Formula  Space group  System  Theory  Remark  Result  experiment
WC-type MoC (11-20)  -  4.4 Å thick layer  MACE-MPA-0 (machine-learned potential)  -  surface energy 3.13 J/m2  -
MnAl2O4 spinel  -  neutral Al-site vacancy, 28-site supercell, all Δμ = 0 relative to the elemental phases  DFT (PBEsol)  -  formation energy 6.87 eV  -
Hf4C3N  Pm-3m, #221  -  CHGNet 0.3.0 (machine-learned potential)  -  volume 12.3 Å³/atom  -
W3S5Te  Cm, #8  2D form, 1L  DFT-LDA  doubtful  ionization potential 5.34 eV  -
HfTa2C3  Immm, #71  neutral Ta-site vacancy, 30-site supercell, all Δμ = 0 relative to the elemental phases  AM05  doubtful: it includes the strain energy of another functional's geometry  formation energy 5.65 eV  -
AlSb (110)  -  19.8 Å thick layer  DFT (PBEsol)  -  electron affinity 4.22 eV  electron affinity = 3.65 eV (single crystal, (110) face, photoelectric threshold minus gap)
KSn2Cl5  Fmmm, #69  neutral Cl-site vacancy (1-fold site), cell size N_atoms = 32  r2SCAN meta-GGA  -  net spin moment of the cell 1 μB; largest spin moment on one atom 0.135 μB  -
CdHgSe2  Pmn21, #31  Bi substituting for Se (next to 1 Cd and 3 Hg), 25% Bi-doped  r2SCAN meta-GGA  -  lattice constant a 4.162 Å; lattice constant b 9.050 Å; lattice constant c 6.471 Å; mean distance from the doped site to its 4 nearest neighbours 2.922 Å; change in volume per atom 4.021 %  -
phosgenite-type Pb2CO3Br2  -  Se substituting for Br (13-fold site), 1 out of 8  DFT (PBEsol)  -  substitution energy 2.40 eV  -
LaNiSnH2  P63/mmc  (11-20) surface, 6.7 Å film  DFT (PBE)  -  work function 3.74 eV  -
Bi2Te2Se  R-3m, #166  2D form, 3L  HSE06@PBE  -  computed smallest direct gap 0.609 eV  bulk Bi2Te2Se (R-3m): band gap = 0.3 eV
Ba2CoO4  Pnma  -  DFT (PBEsol)  not the ground state  largest spin moment on one atom 2.736 μB  Ba2CoO4 (P21/c): ordered moment = 2.69 μB (for Co, at 5 K, by neutron diffraction, on a single crystal)